Task: estimate the HSE06+D3 result for ordered Cd₀.₅Zn₀.₅Te (I-42d).
Answer: calculated direct band gap 2.00 eV, density ρ 5.93 g/cc and energy relative to competing phases 4 meV per atom

Q: What does DD-r²SCANH give for NdYCl3 (C2/m) (remark: 4f levels left out)?
A: The difference between the lowest direct and fundamental band gaps (E_dir − Eg) in DD-r2SCANH is 0.11 eV.

Q: What does r2SCAN give for Y₆IrCd₅ (Immm)?
A: The net magnetic moment μ is 0.00 μB per atom.

Task: estimate the r²SCAN+rVV10 result for the (110) CaCuAl₄ surface (Cmcm).
Answer: work function φ 3.75 eV

Task: estimate the r2SCAN result for Ca3CrSe5 (P63/mcm).
Answer: density ρ 4.63 g/cc, energy relative to competing phases 155 meV per atom, cohesive energy 4.12 eV atom⁻¹ and density of states at the Fermi level 0.06 per eV per atom

Task: estimate the r²SCAN+rVV10 result for ordered InTe₀.₇₅Se₀.₂₅ (P2/c).
Answer: cutoff MFP giving half of the total lattice thermal conductivity at 300 K by the BTE with the r2SCAN meta-GGA 5.9 nm, proportion of heat-carrying phonon scattering due to four-phonon interactions in an r2SCAN BTE calculation at 300 K 19.5 % and increase in lattice thermal conductivity on isotopic purification at 300 K (dispersion-corrected r2SCAN) 0.2 %

Task: estimate the r2SCAN result for ZnTiNb₂O₈ (P2).
Answer: E_f -2.80 eV atom⁻¹

As measured, CdTe (F-43m) has a thermal conductivity of 7.5 W/(m K) (300 K).
Q: What does r²SCAN+rVV10 give for sphalerite-type CdTe (temperature: 300)?
A: The maximum directional lattice thermal conductivity at 300 K from the Boltzmann transport equation with r2SCAN is 5.41 W m-1 K-1, the κL (avg., isotopically pure, 300 K, r2SCAN-BTE) is 5.53 W m-1 K-1, the proportion of heat-carrying phonon scattering due to four-phonon interactions in an r2SCAN BTE calculation at 300 K is 36.3 %, the cutoff MFP giving half of the total lattice thermal conductivity at 300 K by the BTE with the r2SCAN meta-GGA is 150.0 nm, the r2SCAN phonon thermal conductivity in the a direction at 300 K from Boltzmann transport theory is 5.41 W m-1 K-1 and the κL along b at 300 K (r2SCAN, phonon BTE) is 5.41 W m-1 K-1.

Q: What does r2SCAN give for EuB₂S₄ (P2₁/c)?
A: The density ρ is 3.87 g/cc, the energy relative to competing phases is -6 meV per atom and the cohesive energy is 4.83 eV atom⁻¹.

Task: estimate the HSE06 result for Cu₄CdZnSn₂S₈ (P-42m).
Answer: calculated bandgap energy 1.17 eV

Task: estimate the r2SCAN result for stannite Cu₂ZnGeSe₄ (I-42m).
Answer: net magnetic moment μ 0.00 μB per atom

Q: What does r²SCAN+rVV10 give for the (100) Ca₂Al₃O₆F surface (P-1) (remark: perhaps lowered by a distortion)?
A: The specific surface energy is 1.02 J/m2.

Q: What does r²SCAN+rVV10 give for the (021) Pb₆S₅ surface (C2/m)?
A: The specific surface energy is 0.43 J/m2.

Q: What does r²SCAN+rVV10 give for MnHfI₆ (P-31c)?
A: The E_f is -0.95 eV atom⁻¹.

Task: estimate the Boltzmann equation in PET-OMat, on a structure that the potential relaxed and DFT didn't result for ferrous pseudobrookite (FeTi₂O₅) (temperature: 300).
Answer: average fractional linewidth Γ/ω at T = 300 K from the phonon BTE with an ML potential 5.39 %, coherence (tunnelling) conductivity normalised to total κL at 300 K (BTE, MLIP force constants) 15.72 %, four-phonon scattering fraction for heat-carrying phonons at 300 K (BTE, MLIP) 8.4 % and cutoff MFP giving half of the total lattice thermal conductivity at 300 K by the BTE with a machine-learned force field 23.1 nm

Task: estimate the r²SCAN+rVV10 result for the (510) AgMgGaTe₃ surface (C222₁) (remark: perhaps lowered by a distortion).
Answer: specific surface energy 0.46 J/m2

Task: estimate the LDA result for the (001) Li₃Sr₃Ni₄N₄ surface (Immm) (non-spin-polarized).
Answer: work function φ 2.40 eV

In experiments on BaTi2O5 (C2), the optical gap is 3.4 eV (roughly, at an unstated temperature, from the optical absorption edge, on a single crystal).
Q: What does HSE06 give for BaTi₂O₅ (C2)?
A: The calculated direct band gap is 4.21 eV and the calculated SOC-corrected band gap is 3.68 eV.

Task: estimate the r2SCAN result for chalcopyrite CuBSe₂.
Answer: maximum directional lattice thermal conductivity at 300 K from the Boltzmann transport equation with r2SCAN 7.91 W m-1 K-1

Experiment gives SnSe (Pnma) a band gap of 0.88 eV (polycrystal, 95% dense, UV-Vis-NIR reflectance).
Q: What does HSE06 with spin-orbit coupling give for SnSe (I4mm)?
A: The calculated bandgap energy is 0.09 eV.

Task: estimate the r2SCAN result for the (113) surface of Ni8Rh3 (C2/m).
Answer: work function φ 4.90 eV

Q: What does r²SCAN with independent particles and HSE06's gap, at 589 nm give for Cu₂BeGeS₄ (I-4) (gap: HSE06, wavelength: 589, thickness: 500)?
A: The refractive index n at 589 nm (below the direct band gap) is 2.835 and the double refraction at 589 nm (if that is longer than the direct-gap wavelength) is 0.011.

Task: estimate the r2SCAN result for GdPd (Cmcm).
Answer: shear modulus G 23 GPa and E-modulus 64 GPa

Task: estimate the r²SCAN, of the electrons alone, at long wavelengths result for wolframite-type ScTaO₄ (P2/c).
Answer: refractive index anisotropy (Δn) 0.098 and refractive index (RI) 2.160

Task: estimate the r²SCAN+rVV10, with independent particles result for Sc₂MgO (P6₃/mmc).
Answer: extinction coefficient κ of the film at a wavelength of 193 nm 1.52, real part of the film's complex refractive index at 193 nm 0.75 and thickness giving an optical density (OD) of 3 at a wavelength of 193 nm 76 nm

Q: What does r2SCAN give for Mn₃Fe (Immm)?
A: The density ρ is 7.28 g/cc, the energy relative to competing phases is 47 meV per atom, the cohesive energy is 3.54 eV atom⁻¹ and the density of states at the Fermi level is 0.76 per eV per atom.

Task: estimate the r²SCAN+rVV10 result for the (211) antifluorite Rb₂O surface.
Answer: specific surface energy 0.40 J/m2

Q: What does derived from AMSET without the carriers' screening of phonons (r²SCAN's bands fitted to HSE06's, with spin-orbit coupling), and from the phonons' Boltzmann equation (r²SCAN) give for Cu₂MgSiTe₄ (I-42m)?
A: The p-type zT_max at 300 K using the computed κ_lat is 0.073.

Task: estimate the r2SCAN result for the (221) L12-ordered Fe₃Pt surface.
Answer: specific surface energy 2.14 J/m2

Task: estimate the strained cells' levels (r²SCAN, without spin-orbit coupling) result for AgInTeSe (Cc).
Answer: hole deformation potential 2.7 eV

Task: estimate the HSE06, of the electrons alone, at long wavelengths result for Rb₂WO₄ (C2/m).
Answer: refractive index anisotropy (Δn) 0.011 and refractive index (RI) 1.561

Q: What does r2SCAN give for the (10-11) surface of NiAs-type TiSb (P63/mmc)?
A: The specific surface energy is 1.08 J/m2.